Computed values

## ZrSnSSe3 (Cm, No. 8)
HSE06@PBE results
theoretical smallest valence-to-conduction band gap at the same k-point: 1.475 eV

## alpha-platinum dioxide (P-3m1, No. 164)
revTPSS results
theoretical smallest valence-to-conduction band gap at the same k-point: 2.046 eV

## MgCdSe2 (R3m), (11-20) surface, 10.8 Å film
DFT-r2SCAN results
theoretical smallest valence-to-conduction band gap at the same k-point: 2.351 eV

## Ga2AlN3 (Immm, No. 71), (010) slab, t_film = 4.2 Å
PBE0@PBE results
theoretical smallest valence-to-conduction band gap at the same k-point: 3.162 eV
expt.: Ga2AlN3 (alloy, P63mc): band gap 4.09 eV (film, photoluminescence peak)

## YSc2In2N5 (Immm, No. 71), (010) slab, t_film = 7.0 Å
DFT-PBEsol results
theoretical smallest valence-to-conduction band gap at the same k-point: 1.288 eV

## indium monotelluride (P63/mmc, No. 194), 2D sheet, 3-layer slab
DFT (LDA) results
theoretical smallest valence-to-conduction band gap at the same k-point: 0.737 eV
expt.: InTe (P63/mmc): band gap 2.1 eV (film, 1 layer, scanning tunnelling spectroscopy)

## beta-yttrium disilicate (C2/m, No. 12), (110) slab, t_film = 16.3 Å
GLLB-SC results
theoretical smallest valence-to-conduction band gap at the same k-point: 8.412 eV

## BaSrHf2O6 (I-42m, No. 121), (100) slab, t_film = 8.8 Å
vdW-DF-C09 results
theoretical smallest valence-to-conduction band gap at the same k-point: 3.598 eV

## BiSb5Te9 (Cm, No. 8)
vdW-DF-cx results
theoretical smallest valence-to-conduction band gap at the same k-point: 0.233 eV

## orthorhombic magnesium silicon nitride (Pna21, No. 33), (010) slab, t_film = 16.2 Å
DFT (LDA) results
theoretical smallest valence-to-conduction band gap at the same k-point: 3.180 eV
expt.: MgSiN2 (Pna21): smallest direct gap 6.35 eV (film, optical transmittance)

## PtF4 (Fdd2)
AM05 results
theoretical smallest valence-to-conduction band gap at the same k-point: 1.087 eV

## ScIn2AlN4 (Cm, No. 8), (010) slab, t_film = 3.4 Å
DFT-PBE results
theoretical smallest valence-to-conduction band gap at the same k-point: 1.829 eV

## SnGeSe2 (Pmc21, No. 26), 2D sheet, 1-layer
rev-vdW-DF2 results
theoretical smallest valence-to-conduction band gap at the same k-point: 1.179 eV

## GeSi3 (P3m1, No. 156), (11-20) slab, d_slab = 7.8 Å, hydrogen termination
PBE0@PBE results
theoretical smallest valence-to-conduction band gap at the same k-point: 3.416 eV

## GeSiN2O (P21, No. 4), (100) slab, t_film = 19.3 Å
PBE0@PBE results
theoretical smallest valence-to-conduction band gap at the same k-point: 5.283 eV

## Pb5S3SeTe (R3m), (11-20) surface, 8.6 Å film
DFT-PBEsol results
theoretical smallest valence-to-conduction band gap at the same k-point: 1.167 eV

## rutile germanium dioxide, (100) slab, t_film = 11.1 Å
DFT-PBEsol results
theoretical smallest valence-to-conduction band gap at the same k-point: 2.081 eV
expt.: bulk GeO2 (rutile, P42/mnm): band gap 4.68 eV

## In2GaAs2Sb (P3m1, No. 156), (11-20) slab, t_film = 8.8 Å
DFT (LDA) results
theoretical smallest valence-to-conduction band gap at the same k-point: 0.762 eV

## zinc selenide, (110) surface slab, roughly 8 angstroms thick
DFT-PBEsol results
theoretical smallest valence-to-conduction band gap at the same k-point: 1.899 eV

## orthorhombic LaGaO3 (Pnma), (001) surface, 5.5 Å film
DFT-PBEsol results
theoretical smallest valence-to-conduction band gap at the same k-point: 2.507 eV
expt.: bulk LaGaO3 (Pnma): band gap 4.4 eV

## Ga3As2Sb (Imm2, No. 44)
revTPSS results
theoretical smallest valence-to-conduction band gap at the same k-point: 0.271 eV

## PbF2 (P41212), (001) surface, 10.0 Å film
optB86b-vdW results
theoretical smallest valence-to-conduction band gap at the same k-point: 4.076 eV
expt.: bulk PbF2 (cubic, Fm-3m): band gap 5.0 eV

## Cs2BrI (P4/mmm), (110) surface, 9.3 Å film
HSE06@PBE results
theoretical smallest valence-to-conduction band gap at the same k-point: 4.501 eV

## half-Heusler ScAuSn (F-43m, No. 216), (110) slab, t_film = 4.6 Å
DFT-HSE06 results
theoretical smallest valence-to-conduction band gap at the same k-point: 0.849 eV

## 2H-tungsten ditelluride, 2D sheet, 1-layer
r2SCAN+rVV10 results
theoretical smallest valence-to-conduction band gap at the same k-point: 1.172 eV

## ZrSSe (P3m1, No. 156), 2D sheet, 4-layer slab
DFT (LDA) results
theoretical smallest valence-to-conduction band gap at the same k-point: 1.015 eV

## GaAlS3 (C2/m, No. 12), (100) slab, t_film = 22.7 Å
HSE06@PBE results
theoretical smallest valence-to-conduction band gap at the same k-point: 2.444 eV

## MoSTe (Cm, No. 8)
r2SCAN+rVV10 results
theoretical smallest valence-to-conduction band gap at the same k-point: 1.119 eV

## Ga4N3Cl3 (Cm, No. 8), 2D sheet, 2-layer slab
PBE+D3(BJ) results
theoretical smallest valence-to-conduction band gap at the same k-point: 1.609 eV

## diaspore-type HGaO2, (010) slab, t_film = 4.5 Å
HSE06@PBE results
theoretical smallest valence-to-conduction band gap at the same k-point: 4.639 eV
expt.: HGaO2 (α, orthorhombic, Pnma): optical gap 5.27 eV (direct allowed, sol-gel film on quartz annealed at 300 C, UV-VIS absorption)

## zinc-blende aluminum phosphide (F-43m, No. 216), (110) slab, t_film = 11.7 Å
MS2 results
theoretical smallest valence-to-conduction band gap at the same k-point: 1.947 eV
expt.: bulk AlP (cubic, F-43m): smallest direct gap 3.6 eV (4.2 K, at Γ point)

## ScTlSe2 (R-3m, No. 166), (11-20) slab, t_film = 3.9 Å
GLLB-SC results
theoretical smallest valence-to-conduction band gap at the same k-point: 3.721 eV